Formula, Space group, System, Functional, Remark, Result, experiment
Mg2 S7 Zn5, #160, -, HISS, -, theoretical min. direct gap 4.051 eV; hole effective mass mh* harmonically averaged over directions 0.603 m_e, -
C10H3Br2Cl2IN2, #1, under 1 GPa, r²SCAN+rVV10, -, volume per atom 15.1 Å3/atom, "C10H3Br2Cl2IN2 (P1) at ambient pressure: volume = 16.71 Å³/atom (110 K, diffraction)"
Pu2Pt2Ge, P4/mbm, -, PET-OMat-S (machine-learned potential), not the ground state, bulk elastic modulus 102 GPa, -
Mo1 O8 Ta2, #35, -, HSE06, -, theoretical band gap Eg 2.47 eV, -
Cd1 Hf1 O7 Si2, #5, -, r2SCAN, doubtful: two programs disagree under PBEsol, index of refraction n for 193 nm light 2.310, -
Cs2YbBrCl3, Cmcm, -, MACE-MPA-0 (machine-learned potential), -, volume per atom 38.0 Å3/atom, -
Fe1 Nb3 Ru2 Ti6, #65, "uniaxial strain ∥ [100]: -4.5%, transverse dimensions constant", PBEsol, -, theoretical band gap Eg 0.00 eV, -
Co1 Pb1 Rh1 Ti1, #216, -, r2SCAN, not the ground state, formation energy per atom -0.27 eV per atom, -
Cu2 Sn2 Y1, #129, -, HSEsol, -, theoretical band gap Eg 0.00 eV, -
Sc3CoZn2, P4/mmm, -, AM05+SOC, -, net magnetic moment μ 0.00 μB/atom, -
Mg8 O16 Si3 Ti1, #6, -, PBEsol, -, electron effective mass 0.61 m_e, -
Ge4 Hf2 Ni4 Ti1, #71, uniaxial strain ε = +0.8% along [010], r2SCAN, -, cell length a 3.869 Å; lattice constant b 6.466 Å; lattice parameter c 12.71 Å; ρ_calc 9.715 g cm⁻³; mean NN distance 2.458 Å; shortest Ge–neighbor distance in the first coordination shell 2.349 Å, -
Al2 Ga1 Se3, #12, with the lattice vectors of Al2GaS3, HSE06+D3, -, theoretical min. direct gap 2.625 eV, -
In1 Pd3, #225, with the lattice vectors of Pd3Al, LDA, -, "near-Fermi-level density of states (DOS, window half-width ≈ 0.2 eV) 0.347 states/eV per atom; ⟨vF⟩ 7.528 10⁵ m/s", -
As8 Ge1 Mg4 Sn3, #1, uniaxial strain ε = +1% along [001], HSE06, -, maximum distance from Ge to its first-shell neighbors 2.450 Å; mean ε_trans -0.292 %, -
Ti2SnN, P63/mmc, -, PET-MAD-S 1.6 (machine-learned potential), -, G_VRH 65.69 GPa; E_VRH 168.6 GPa; c11 203.1 GPa; c12 84.24 GPa; c13 92.29 GPa; c33 223.7 GPa, -
Co1 Fe1, #67, "[010], [100] shear strain component = +2.25%", PBEsol, -, mean NN distance 2.392 Å; shortest Fe–neighbor distance in the first coordination shell 2.392 Å; maximum distance from Fe to its first-shell neighbors 2.443 Å, -
β-PbO, -, under 0.5 GPa, rev-vdW-DF2, -, volume per atom 19.2 Å3/atom, PbO (Pbcm) at ambient pressure: volume = 19.08 Å³/atom (diffraction)
GeSn2S4Se2, C2/m, on the lattice of HfSn2S4Se2, HSE06+D3, -, mean NN distance 2.529 Å; average distance from the Ge site to its 6 nearest neighbors 2.528 Å, -
Mn1 Pd5, #38, -, PBEsol, -, cell length a 4.470 Å; lattice constant b 8.179 Å; lattice parameter c 4.739 Å; ρ_calc 11.25 g cm⁻³; mean NN distance 2.718 Å; shortest Pd–neighbor distance in the first coordination shell 2.709 Å, -
As2 Ga6 N3 P1, #156, -, PET-OMAD-S (machine-learned potential), -, formation energy per atom -0.17 eV per atom, -
Ca5S4Se, C2/m, -, LDA, doubtful: it includes the strain energy of another functional's geometry, formation energy per atom -2.40 eV per atom, -
Pt2ZnGe2, P-3m1, at 8 GPa, r2SCAN, -, volume per atom 16.0 Å3/atom, -
Sn1 Te4 Y2, #8, under 0.5 GPa, PBEsol, -, theoretical min. direct gap 0.565 eV, -